When Rh2AgGe [Fm-3m] is calculated with DFT-PBEsol (remark: without LO-TO splitting), the highest zone-center phonon frequency is 224 cm⁻¹.

We ran DFT (r2SCAN) on SrCu3InS4 [Ama2] and found that its hole mass (harmonic mean over directions) is 0.812 m_e.

When Ir2Ga5 [C2/c] (ε_[010] = -1%, uniaxial) is calculated with DFT (r2SCAN), the volume is 16.1 Å³ per atom.

We ran PBEsol+D3(BJ) on B1 cesium hydride and found that its calculated smallest direct gap is 1.935 eV. In the lab, it shows a band gap of 4.4 eV (at zero pressure).

When Pb4Se5S [C2/m] (on the lattice of Sn4Se5S) is calculated with DFT-PBEsol, the density of states within about 0.2 eV of the Fermi level is 0.168 states/eV per atom.

We ran DFT-PBEsol on Mg2CdS2Te [P3m1] and found that its calculated band gap is 0.00 eV.

We ran PET-OMat-S (machine-learned potential) on Si3Bi4 [P-43m] and found that its bulk modulus is 36 GPa.

We ran SCAN+rVV10 on TiNb6Al [Amm2] and found that its density of states within about 0.2 eV of the Fermi level is 1.053 states/eV per atom.

When La2GeI2 [R-3m] (under an applied pressure of 6 GPa) is calculated with hybrid DFT (HSE06), the calculated smallest direct gap is 0.421 eV.

We ran MACE-MPA-0 (machine-learned potential) on TaNb7N4 [P3m1] and found that its lowest optical phonon at the zone centre (negative if imaginary) is 27.97 cm⁻¹.

We ran DFT-PBEsol on Co5PtCu [I4mm] and found that its density of states within about 0.2 eV of the Fermi level is 1.023 states/eV per atom, its spin polarisation near the Fermi level is -65.82 % and its largest spin moment on one atom is 1.722 μB.

When Ag6TaNbS8 [P-4m2] is calculated with DFT-PBEsol, the hole mass (harmonic mean over directions) is 0.711 m_e.

We ran SevenNet-0 (machine-learned potential) on La2AuHgSi2 [P-6m2] and found that its bulk modulus is 73 GPa.

When SrCrF4 [I4/mcm] (spins antiparallel between neighbouring (101) planes) is calculated with M05-2X, the calculated band gap is 8.24 eV.

When BaMgCu [P4/nmm] (+1% biaxial strain in the (001) plane) is calculated with DFT (LDA), the density of states within about 0.2 eV of the Fermi level is 0.746 states/eV per atom.

When Hf2TiV2Se10 [P-3m1] is calculated with PBEsol+SOC, the density of states within about 0.4 eV of the Fermi level is 0.497 states/eV per atom, the largest spin moment on one atom is 1.289 μB and the largest orbital moment on one atom, in size is 0.021 μB.

We ran DFT (LDA) on HfPd2In [P4/mmm] and found that its volume is 17.2 Å³ per atom.

When Fe4Pd4Ni5 [I4/m] is calculated with PET-OMat-S (machine-learned potential), the shear modulus (Hill average) is 61.70 GPa, the Young's modulus (Hill average) is 165.0 GPa, the elastic constant C11 is 234.5 GPa, the elastic constant C12 is 128.2 GPa, the elastic constant C13 is 149.3 GPa and the elastic constant C33 is 201.2 GPa.

We ran rVV10 on TiSnS2Se2 [Cm] (ε_[010] = -0.8%, uniaxial) and found that its density of states within about 0.2 eV of the Fermi level is 0.223 states/eV per atom, its energy relative to the unstrained cell is 0.414 meV/atom and its uniaxial stress, positive in tension is -0.753 GPa.

We ran DFT (LDA) on Pb2TaO4 [I4/mmm] (remark: doubtful: it includes the strain energy of another functional's geometry) and found that its formation energy is -2.06 eV per atom.

We ran DFT-PBEsol on ScPt6Zn [P4/mmm] and found that its bulk modulus is 236 GPa.

When LuZnSn2 [P4/nmm] is calculated with r²SCAN+D3(BJ), the density of states within about 0.2 eV of the Fermi level is 0.374 states/eV per atom.

When Ta2Re4W [C2/m] is calculated with DFT-PBEsol, the bulk modulus is 324 GPa.

We ran DFT (r2SCAN) on EuCu4P3 [P4/mmm] and found that its net magnetic moment is 0.84 μB per atom.

We ran r²SCAN-L on L12-ordered Cu3Ag (remark: doubtful) and found that its mean Fermi velocity is 8.692 10⁵ m/s.

We ran r²SCAN+D3(BJ) on Hf2S3Se [Pm] and found that its volume is 23.0 Å³ per atom.

We ran GW (G0W0 from PBE) on rock-salt potassium fluoride and found that its calculated band gap is 9.85 eV. Experimentally, it has a band gap of 10.9 eV.

We ran DFT (LDA) on La3Si2C2 [I4/mmm] and found that its density of states within about 0.2 eV of the Fermi level is 0.704 states/eV per atom.

When SbSe2 [P63/mmc] is calculated with rev-vdW-DF2, the formation energy is -0.01 eV per atom.

We ran DFT (r2SCAN) on Fe5Pt4Ni [Pmmm] (biaxial ε_∥ = +3.6%, (001) plane) and found that its density of states within about 0.2 eV of the Fermi level is 0.633 states/eV per atom, its spin polarisation near the Fermi level is -56.13 %, its largest spin moment on one atom is 3.335 μB, its energy relative to the unstrained cell is 38.83 meV/atom and its mean in-plane stress, positive in tension is 12.26 GPa.

When LuCl3 (lutetium(III) chloride) [P6_3/m] (using the NpCl3 cell parameters) is calculated with hybrid DFT (HSE06), the calculated smallest direct gap is 5.903 eV.

We ran DFT-PBEsol on MnPt2Sb [Fm-3m] (remark: without LO-TO splitting) and found that its highest zone-center phonon frequency is 167 cm⁻¹.